DFT results

## As1 Nb2 O10 Ta1 (Amm2, No. 38)
DFT-PBE results
mean electron mass: 2.62 m_e

## Br6 Pb1 Rb2 Sr1 (P21/c, No. 14), -2.4% uniaxial strain along [100]
DFT (LDA) results
mean electron mass: 0.36 m_e

## InGaO3 (R32)
DFT-PBE results
mean electron mass: 0.16 m_e

## Al2 As1 In1 P2 (P3m1, No. 156)
revPBE+D3(BJ) results
mean electron mass: 0.34 m_e

## Cd1 Mg2 O4 Zn1 (Pm, No. 6), -1.6% biaxial strain in the (001) plane
revPBE+D3(BJ) results
mean electron mass: 0.26 m_e

## Ru1 Te1 Ti1 (F-43m, No. 216), +1.5% biaxial strain in the (111) plane
DFT-PBEsol results
mean electron mass: 0.62 m_e

## hexagonal zinc sulphide
DFT (LDA) results
mean electron mass: 0.18 m_e
experiment: electron mass 0.28 m_e (experimental value quoted from Madelung's 1992 compilation)

## Al4 Ga1 Sb5 (Cm, No. 8), -2.4% biaxial strain in the (100) plane
DFT-PBE results
mean electron mass: 0.16 m_e

## Li1 Sb1 Te2 (R3m, No. 160)
DFT-PBE results
mean electron mass: 0.36 m_e

## Ge2 I3 Sb1 Se2 (Cmcm, No. 63)
DFT (LDA) results
mean electron mass: 0.28 m_e

## CSi2O6 (C222)
DFT (LDA) results
mean electron mass: 0.55 m_e

## Mo1 O6 Sr2 Zn1 (Fm-3m, No. 225), at 4.5 GPa
DFT-PBE results
mean electron mass: 1.58 m_e

## MgHf2O5 (Cmcm)
DFT-PBE results
mean electron mass: 1.57 m_e

## Ge5 Si9 (R3m, No. 160), +0.75% uniaxial strain along [0001]
DFT (LDA) results
mean electron mass: 0.26 m_e

## Hg1 Mg3 S1 Te3 (P3m1, No. 156)
DFT-PBEsol results
mean electron mass: 0.09 m_e

## lithium sulphate (Fddd, No. 70)
DFT-PBE results
mean electron mass: 0.63 m_e

## LaYO3 (P3m1)
DFT-PBEsol results
mean electron mass: 0.98 m_e

## Ge1 O4 Si1 (C2, No. 5), +0.75% biaxial strain in the (001) plane
PBE+D3(BJ) results
mean electron mass: 0.81 m_e

## Lu1 O7 Sc1 Si2 (C2/c, No. 15), C2 order with 33% unlike pairs
DFT-PBEsol results
mean electron mass: 2.64 m_e

## In4 N5 Y1 (R-3m, No. 166)
DFT-r2SCAN results
mean electron mass: 0.13 m_e

## Al1 Cu2 Ga1 Se4 (I-4, No. 82)
rSCAN results
mean electron mass: 0.11 m_e

## delafossite copper tantalum nitride
RPBE+U results
remark: doubtful
mean electron mass: 0.43 m_e

## Ba2 O6 Pb1 Zr1 (Fm-3m, No. 225), -2% biaxial strain in the (001) plane
PBE+rVV10L results
mean electron mass: 0.37 m_e

## CsRbCd2F6 (Fm-3m), -1% uniaxial strain along [111]
RPBE results
mean electron mass: 0.43 m_e